DFT-PBE gives La2FeAlO6 in P4/mmm a spin polarization around the Fermi energy of -81.93 %.
DFT-PBEsol gives Cu2ZnSiO4 in P-3m1 a spin polarization around the Fermi energy of -18.80 % and a largest atomic spin magnetic moment of 0.081 Bohr magnetons.
DFT-PBEsol predicts that LaCeH6 in R-3m has a spin polarization around the Fermi energy of 98.31 % and a largest atomic spin magnetic moment of 0.915 Bohr magnetons.
DFT-PBE gives Pb2HfRuO6 in P4/mmm (at 9 GPa) (remark: doubtful) a spin polarization around the Fermi energy of -8.00 %.
PW91 gives CoAu2In3 in P3m1 a spin polarization around the Fermi energy of -31.92 % and a largest atomic spin magnetic moment of 1.513 Bohr magnetons.
PBE+D3(BJ) predicts that WMo2ReSe8 in P-6m2 (+2% biaxial strain in the (0001) plane) (remark: doubtful) has a spin polarization around the Fermi energy of 18.92 %.
DFT-PBE gives CdNi3O4 in Pm-3m (+1% uniaxial strain along [111], other dimensions held) (remark: doubtful) a spin polarization around the Fermi energy of -63.19 % and a largest atomic spin magnetic moment of 1.664 Bohr magnetons.
DFT-PBE predicts that ordered CoGe0.25Si0.75 in Pm has a spin polarization around the Fermi energy of -22.70 % and a largest atomic spin magnetic moment of 0.339 Bohr magnetons.
DFT-PBEsol gives B2 BeCo (remark: doubtful) a spin polarization around the Fermi energy of -44.02 %.
DFT-PBE gives RuAg in Cmmm (remark: doubtful) a spin polarization around the Fermi energy of 5.48 %.
DFT-r2SCAN gives CrN in Fm-3m (on the lattice of NbN) a spin polarization around the Fermi energy of 98.85 % and a largest atomic spin magnetic moment of 3.033 Bohr magnetons. Experiment gives unstrained CrN (orthorhombic antiferromagnetic, Pnma) an ordered moment of 2.36 μB (for Cr, neutron diffraction).
DFT-PBE gives double perovskite Sr2CuWO6 (+3% uniaxial strain along [100]) a spin polarization around the Fermi energy of -96.47 %, a largest atomic spin magnetic moment of 0.617 Bohr magnetons and a σ_uniaxial (tensile > 0) of 3.223 GPa. Experiment gives Sr2CuWO6 (I4/m) an ordered moment of 0.57 μB (for Cu, at 3 K, by neutron diffraction, on a powder).
DFT-PBEsol predicts that Fe2Mo in P6_3/mmc (remark: doubtful: the average over energy may be far from the value at the Fermi level itself, and can even change the other way) has a spin polarization around the Fermi energy of 9.11 %.
DFT-PBE gives CeAu4Si2 in Cmmm (+3% biaxial strain in the (100) plane, other dimensions held) a spin polarization around the Fermi energy of 70.37 %, a largest atomic spin magnetic moment of 0.716 Bohr magnetons and an average in-plane normal stress (+ tensile, − compressive) of 6.419 GPa.
rVV10 predicts that MoReSe4 in P-6m2 has a spin polarization around the Fermi energy of 32.11 %.
RPBE gives Sr2ZrRuO6 in P4/mmm (at 4 GPa) a spin polarization around the Fermi energy of -39.13 %.
DFT-PBE gives Bi2RuFeO6 in R3 (remark: doubtful) a spin polarization around the Fermi energy of 28.70 %.
WC gives CoIrGeSi in Pmm2 (remark: doubtful) a spin polarization around the Fermi energy of -26.36 %.
DFT-PBEsol gives MnNi2Cu in Cmmm (remark: not the ground state; doubtful) a spin polarization around the Fermi energy of -7.61 %.
DFT-PBEsol gives Ba2NiMoSe6 in Fm-3m (at 1.5 GPa) (remark: doubtful) a spin polarization around the Fermi energy of 18.07 % and a largest atomic spin magnetic moment of 0.776 Bohr magnetons.
DFT-PBEsol predicts that Ca2TiVO6 in P4/mmm (at 6 GPa) has a spin polarization around the Fermi energy of 30.40 %.
DFT-PBEsol gives corundum-type Mn2O3 in R-3c (remark: not the ground state) a spin polarization around the Fermi energy of 24.70 % and a ΔE relative to Ia-3 of 22.07 meV per atom.
DFT (LDA) predicts that Y2Mn2N3Cl3 in P-6m2 (remark: doubtful) has a spin polarization around the Fermi energy of 55.08 %.
r2SCAN+rVV10 predicts that HfTaTiO6 in Imm2 has a spin polarization around the Fermi energy of 99.63 % and a largest atomic spin magnetic moment of 0.862 Bohr magnetons.